Computed values

According to GGA-PBE, hexagonal Ni13Y3B2 (P6/mmm) (+1% biaxial strain in the (0001) plane) has a calculated bandgap of 0.00 eV.
At the LDA level, trigonal AlGaAsSb (P3m1) (+0.8% uniaxial strain along [0001]) shows a strain energy of 0.656 meV/atom and a uniaxial stress σ (positive in tension) of 1.027 GPa.
According to PBEsol0, Ni2GeO4 (Fd-3m) has a calculated bandgap of 4.38 eV.
According to PET-OMat-S (machine-learned potential), wurtzite GaN (P63mc) (+1.2% biaxial strain in the (11-20) plane) has a strain energy of 3.927 meV/atom and a mean in-plane stress σ_∥ (positive = tensile) of 4.415 GPa.
At the MACE-MPA-0 (machine-learned potential) level, trigonal Hg2CdSe3 (P3m1) shows a G_VRH of 12.92 GPa, a VRH Young's modulus of 34.90 GPa, a C11 of 61.53 GPa, a C12 of 30.30 GPa, a C13 of 25.70 GPa and a C33 of 64.78 GPa.
According to GGA-PBE, cubic Co (Fm-3m) has a C12 of 170.1 GPa, a C44 of 144.3 GPa, a maximum local spin moment of 1.738 μ_B, a Poisson's ratio ν_H in the Hill approximation of 0.291, an aggregate compressional wave velocity V_P of 6.237 km s⁻¹ and a v_t (polycrystal) of 3.388 km s⁻¹. Experimentally, it has a C12 of 160 GPa (298 K), a C44 of 92 GPa (298 K) and a Poisson's ratio of 0.337 (β (fcc), 298 K). Experimentally, Co (P63/mmc) has a transverse speed of sound of 3.1 km/s (293 K). Experimentally, Co (cubic close-packed (fcc), nanocrystalline, Fm-3m) has an ordered moment of 1.8 μB (film, 21.6 nm, for Co, 300 K, SQUID magnetometry). Experimentally, Co (hcp, P63/mmc) has a longitudinal speed of sound of 5798 m/s (polycrystal).
At the PBEsol+U level, tetragonal TiO2 (P42nm) shows a hole eff. mass (directional harmonic avg.) of 2.268 m₀. Experimentally, TiO2 (anatase, I41/amd) has a hole mass of 0.8 m_e.
According to LDA, tetragonal MoReO6 (P4/mmm) has an average volume per atom of 13.1 Å³ per atom.